- Mn2NiCuSb2 (space group R3m), -0.8% uniaxial strain along [0001]: GGA-PBEsol mean transverse normal strain 0.225 %
- In2 Te5 (space group I4/m, no. 87): GGA-PBE average volume per atom 36.7 A^3/atom [experimental value: In2 Te5 (C2/c): volume 35.19 Å³/atom (diffraction)]
- InSbSeTe2, sheet: TPSS conduction band minimum below the vacuum level 4.89 eV
- rhombohedral AlF3: GGA-PBE electron effective mass 0.54 m0